Simulation summary

## Heusler Rh2CuSn [Fm-3m]
revPBE results
formation energy: -0.32 eV per atom

## K3B6O10Br [R3m], on the r2SCAN structure
G0W0@r2SCAN results
theoretical band gap: 8.57 eV

## tetragonal In3Ru [P42/mnm, No. 136]
B3LYP results
volume: 23.5 Å³ per atom

## monoclinic O13V6 [C2/m, No. 12]
r2SCAN+D4 results
bulk modulus: 188 GPa

## iridarsenite (As2Ir)
HSE06+D3 results
volume: 16.8 Å³ per atom
lab value: volume 17.34 Å³/atom (diffraction)

## tetragonal K3NaSe8Sn3 [P4/nbm, No. 125]
LAK results
formation energy: -0.89 eV per atom

## anatase TiO2 [I41/amd]
RPBE results
volume: 11.9 Å³ per atom
lab value: volume 11.36 Å³/atom (diffraction)

## zabuyelite (CLi2O3) [C2/c, No. 15]
HSE06+D3 results
static dielectric constant: 5.2
lab value: static permittivity 4.9 (291 K, at 0.2 MHz)